## Ta$_{3}$Pd intermetallic (space group Cmmm), pressurized to 8 GPa
DFT (r2SCAN) results
lattice parameter a: 3.422 Å
lattice constant b: 4.386 Å
length of lattice vector c: 8.785 Å
density: 16.35 g/cm^3
average nearest-neighbor distance ⟨d$_{NN}$⟩: 2.733 Å
min. Ta–1NN distance: 2.717 Å

## ZrFeRhGa intermetallic (space group F-43m)
DFT (r2SCAN) results
lattice parameter a: 6.153 Å
density: 9.114 g/cm^3
average nearest-neighbor distance ⟨d$_{NN}$⟩: 2.665 Å

## TaSn$_{2}$ intermetallic (space group P6$_{2}$22)
DFT (r2SCAN) results
lattice parameter a: 5.366 Å
length of lattice vector c: 7.415 Å
density: 11.27 g/cm^3
average nearest-neighbor distance ⟨d$_{NN}$⟩: 2.915 Å

## ordered Bi$_{2}$Se$_{0.5}$S$_{0.5}$ (space group P-3m1)
r²SCAN+rVV10 results
lattice parameter a: 4.169 Å
length of lattice vector c: 23.95 Å
density: 8.726 g/cm^3
average nearest-neighbor distance ⟨d$_{NN}$⟩: 2.973 Å

## Fr$_{2}$CuCl$_{5}$ (francium copper chloride) (space group P4/mmm), -1.5% equibiaxial strain in (001)
DFT (r2SCAN) results
lattice parameter a: 7.191 Å
length of lattice vector c: 5.217 Å
density: 4.227 g/cm^3
average nearest-neighbor distance ⟨d$_{NN}$⟩: 2.648 Å
min. Cl–1NN distance: 2.277 Å
distance from Cl to its farthest first-shell neighbor: 2.609 Å

## C14H26NiO6 (space group P-1)
r²SCAN+rVV10 results
lattice parameter a: 5.201 Å
lattice constant b: 8.635 Å
length of lattice vector c: 9.036 Å
density: 1.529 g/cm^3
average nearest-neighbor distance ⟨d$_{NN}$⟩: 1.131 Å
expt.: a = 8.923, b = 5.283, c = 9.522 Å (single crystal, single-crystal X-ray diffraction, on the paper's own axes)

## Al$_{6}$SSe$_{5}$ (space group P3m1), pressurized to 0.5 GPa
HSE06+D3 results
lattice parameter a: 3.692 Å
length of lattice vector c: 24.54 Å
density: 3.374 g/cm^3
average nearest-neighbor distance ⟨d$_{NN}$⟩: 2.413 Å
min. Al–1NN distance: 2.343 Å
distance from Al to its farthest first-shell neighbor: 2.569 Å

## ZrTaCrC (space group P-6m2)
DFT (r2SCAN) results
lattice parameter a: 3.043 Å
length of lattice vector c: 14.84 Å
density: 9.383 g/cm^3
average nearest-neighbor distance ⟨d$_{NN}$⟩: 2.324 Å

## RuNiPtAl intermetallic (space group F-43m)
DFT (PBEsol) results
lattice parameter a: 5.974 Å
density: 11.90 g/cm^3
average nearest-neighbor distance ⟨d$_{NN}$⟩: 2.587 Å

## MgPb2Sn2Te5 (space group R3m)
DFT (PBEsol) results
lattice parameter a: 4.446 Å
length of lattice vector c: 54.40 Å
density: 7.030 g/cm^3
average nearest-neighbor distance ⟨d$_{NN}$⟩: 3.110 Å

## Ag5BiO5 (space group C2/m), +0.8% biaxial strain in the (001) plane
DFT (r2SCAN) results
lattice parameter a: 11.53 Å
lattice constant b: 4.439 Å
length of lattice vector c: 7.092 Å
density: 8.523 g/cm^3
average nearest-neighbor distance ⟨d$_{NN}$⟩: 2.198 Å
min. O–1NN distance: 2.110 Å

## Mn$_{6}$FeInO$_{2}$ (manganese iron indium oxide) (space group Fm-3m)
DFT (r2SCAN) results
lattice parameter a: 8.199 Å
density: 6.415 g/cm^3
average nearest-neighbor distance ⟨d$_{NN}$⟩: 2.220 Å
min. In–1NN distance: 2.899 Å
distance from In to its farthest first-shell neighbor: 2.899 Å

## La3LuCo4Sn2 (space group Amm2), at 1.5 GPa
DFT (PBEsol) results
lattice parameter a: 3.946 Å
lattice constant b: 9.948 Å
length of lattice vector c: 10.12 Å
density: 8.898 g/cm^3
average nearest-neighbor distance ⟨d$_{NN}$⟩: 2.594 Å
min. Sn–1NN distance: 2.736 Å

## C$_{2}$N$_{2}$NiSSe (space group Cm), spin-parallel state
rev-vdW-DF2 results
lattice parameter a: 10.51 Å
lattice constant b: 3.694 Å
length of lattice vector c: 6.013 Å
density: 3.212 g/cm^3
average nearest-neighbor distance ⟨d$_{NN}$⟩: 1.438 Å

## C$_{18}$H$_{4}$F$_{4}$N$_{4}$S$_{4}$ (space group P-1)
HSE06+D3 results
lattice parameter a: 4.084 Å
lattice constant b: 6.651 Å
length of lattice vector c: 16.25 Å
density: 1.869 g/cm^3
average nearest-neighbor distance ⟨d$_{NN}$⟩: 1.318 Å
min. H–1NN distance: 1.081 Å
expt.: a = 3.855, b = 6.64, c = 16.61 Å (single crystal, single-crystal X-ray diffraction, on the paper's own axes)

## ErZrBi (space group P4/nmm), at 4.5 GPa
DFT (PBEsol) results
lattice parameter a: 4.314 Å
length of lattice vector c: 8.015 Å
density: 10.41 g/cm^3
average nearest-neighbor distance ⟨d$_{NN}$⟩: 3.070 Å
min. Er–1NN distance: 3.094 Å
distance from Er to its farthest first-shell neighbor: 3.456 Å

## CdCo$_{2}$In$_{2}$MgNi$_{2}$ (space group P-4m2), pressurized to 2 GPa
DFT (PBEsol) results
lattice parameter a: 4.288 Å
length of lattice vector c: 6.122 Å
density: 8.876 g/cm^3
average nearest-neighbor distance ⟨d$_{NN}$⟩: 2.627 Å
min. Ni–1NN distance: 2.619 Å
distance from Ni to its farthest first-shell neighbor: 2.649 Å

## Ag2InSbSe4 (space group Cmme)
DFT (r2SCAN) results
lattice parameter a: 8.063 Å
lattice constant b: 11.38 Å
length of lattice vector c: 8.081 Å
density: 6.882 g/cm^3
average nearest-neighbor distance ⟨d$_{NN}$⟩: 2.786 Å

## RhAs (space group Pnma), -1.6% uniaxial strain along [001]
DFT (r2SCAN) results
lattice parameter a: 5.706 Å
lattice constant b: 3.635 Å
length of lattice vector c: 5.995 Å
density: 9.499 g/cm^3
average nearest-neighbor distance ⟨d$_{NN}$⟩: 2.428 Å
min. As–1NN distance: 2.428 Å
expt.: RhAs (Pnma): a = 5.62, b = 3.58, c = 6 Å (diffraction, on the paper's own axes); unstrained RhAs (cherepanovite, Pnma): density = 9.72 g/cm³

## Ta2Sn2S7Se (space group P3m1), at 1 GPa
rVV10 results
lattice parameter a: 3.579 Å
length of lattice vector c: 23.36 Å
density: 5.785 g/cm^3
average nearest-neighbor distance ⟨d$_{NN}$⟩: 2.561 Å

## GdCoPbSi2 (space group Aem2), at 2.5 GPa
DFT (PBEsol) results
lattice parameter a: 6.219 Å
lattice constant b: 6.048 Å
length of lattice vector c: 9.618 Å
density: 8.804 g/cm^3
average nearest-neighbor distance ⟨d$_{NN}$⟩: 2.391 Å
min. Gd–1NN distance: 2.877 Å

## Cr$_{2}$PdTe$_{6}$ (chromium palladium telluride) (space group P-31m), pressurized to 4 GPa
DFT (PBEsol) results
lattice parameter a: 6.549 Å
length of lattice vector c: 5.506 Å
density: 7.926 g/cm^3
average nearest-neighbor distance ⟨d$_{NN}$⟩: 2.626 Å
min. Te–1NN distance: 2.618 Å
distance from Te to its farthest first-shell neighbor: 2.689 Å

## ordered SnS$_{1.5}$Te$_{0.5}$ (space group P3m1), -1.5% strain applied along the [1-100] axis
rev-vdW-DF2 results
lattice parameter a: 3.733 Å
length of lattice vector c: 12.34 Å
density: 5.090 g/cm^3
average nearest-neighbor distance ⟨d$_{NN}$⟩: 2.660 Å
min. Te–1NN distance: 2.953 Å
distance from Te to its farthest first-shell neighbor: 2.953 Å

## Bi$_{2}$GeHg (space group I-42d)
DFT (r2SCAN) results
lattice parameter a: 6.639 Å
length of lattice vector c: 12.74 Å
density: 8.176 g/cm^3
average nearest-neighbor distance ⟨d$_{NN}$⟩: 2.804 Å
min. Ge–1NN distance: 2.771 Å
distance from Ge to its farthest first-shell neighbor: 2.771 Å

## HfZr3O8 (space group P1), -0.75% biaxial strain in the (001) plane
DFT (r2SCAN) results
lattice parameter a: 5.022 Å
lattice constant b: 5.046 Å
length of lattice vector c: 5.297 Å
density: 7.177 g/cm^3
average nearest-neighbor distance ⟨d$_{NN}$⟩: 2.059 Å
min. O–1NN distance: 2.020 Å

## chalcopyrite P$_{2}$SnZn (space group I-42d), +2% equibiaxial strain in (001)
hybrid DFT (HSE06) results
lattice parameter a: 5.779 Å
length of lattice vector c: 11.12 Å
density: 4.400 g/cm^3
average nearest-neighbor distance ⟨d$_{NN}$⟩: 2.446 Å
min. Sn–1NN distance: 2.525 Å
distance from Sn to its farthest first-shell neighbor: 2.525 Å
expt.: unstrained P2SnZn (chalcopyrite, I-42d): a = 5.65, c = 11.3 Å (298 K), density = 4.52 g/cm³ (298 K, X-ray)

## C$_{6}$HfSi$_{4}$Zr (space group Cm), -1% equibiaxial strain in (001)
hybrid DFT (HSE06) results
lattice parameter a: 5.510 Å
lattice constant b: 9.779 Å
length of lattice vector c: 5.636 Å
density: 5.284 g/cm^3
average nearest-neighbor distance ⟨d$_{NN}$⟩: 1.918 Å
min. Hf–1NN distance: 2.111 Å

## CH$_{3}$N$_{3}$O$_{2}$Se (space group P-1)
HSE06+D3 results
lattice parameter a: 5.810 Å
lattice constant b: 6.058 Å
length of lattice vector c: 7.850 Å
density: 2.308 g/cm^3
average nearest-neighbor distance ⟨d$_{NN}$⟩: 1.267 Å
min. C–1NN distance: 1.087 Å

## CaBiF$_{6}$ (calcium bismuth fluoride) (space group R-3)
DFT (PBEsol) results
lattice parameter a: 5.923 Å
length of lattice vector c: 15.20 Å
density: 3.916 g/cm^3
average nearest-neighbor distance ⟨d$_{NN}$⟩: 2.147 Å

## ordered Hf$_{0.75}$Ti$_{0.25}$S$_{2}$ (space group R-3m)
r²SCAN+D3(BJ) results
lattice parameter a: 7.148 Å
length of lattice vector c: 17.88 Å
density: 5.289 g/cm^3
average nearest-neighbor distance ⟨d$_{NN}$⟩: 2.481 Å

## SrCu$_{2}$O$_{2}$ (strontium copper oxide) (space group I4$_{1}$/amd), +2.25% strain applied along the [110] axis
hybrid DFT (HSE06) results
lattice parameter a: 5.540 Å
length of lattice vector c: 9.781 Å
density: 5.462 g/cm^3
average nearest-neighbor distance ⟨d$_{NN}$⟩: 1.966 Å
min. O–1NN distance: 1.845 Å
distance from O to its farthest first-shell neighbor: 1.845 Å
expt.: unstrained SrCu2O2 (I41/amd): a = 5.48, c = 9.82 Å, density = 5.51 g/cm³ (single crystal, direct density measurement)

## RuRh$_{2}$In$_{3}$ intermetallic (space group I4/mmm), +0.75% equibiaxial strain in (001)
DFT (r2SCAN) results
lattice parameter a: 4.566 Å
length of lattice vector c: 19.11 Å
density: 10.86 g/cm^3
average nearest-neighbor distance ⟨d$_{NN}$⟩: 2.776 Å
min. Rh–1NN distance: 2.776 Å
distance from Rh to its farthest first-shell neighbor: 2.791 Å